We ran HSE06 on tetragonal BaGa2Ge2 in I4/mmm, tetragonal (in the BaSn2Ge2 lattice) and found that its calculated bandgap is 0.00 eV.
When orthorhombic InRuIrSn in Imm2, orthorhombic is calculated with HISS, the calculated bandgap is 0.00 eV.
We ran QSGW on monoclinic YSc2GaN4 in Pm, monoclinic and found that its calculated bandgap is 3.24 eV.
When tetragonal In4GeS3 in I4/mmm, tetragonal (+1% axial strain in the [100] direction) is calculated with LDA, the calculated bandgap is 0.00 eV.
When wurtzite InP (-1.6% (11-20) biaxial strain) is calculated with DSH, the calculated bandgap is 1.53 eV. In experiments on InP (P63mc), the band gap is 1.42 eV (nanostructure, 300 K, photoluminescence).
When cubic IrRhZnGa in F-43m, cubic (ε_biax = +3% in the (110) plane, all other strains zero) is calculated with r²SCAN+SOC, the calculated bandgap is 0.00 eV.
We ran HSE06 on tetragonal ordered Ga0.75Al0.25P in P-4m2, tetragonal and found that its calculated bandgap is 2.30 eV.
We ran mBEEF on trigonal Ga3PSb2 in P3m1, trigonal (at a pressure of 1 GPa) (remark: doubtful: the cell isn't fully relaxed) and found that its calculated bandgap is 0.00 eV.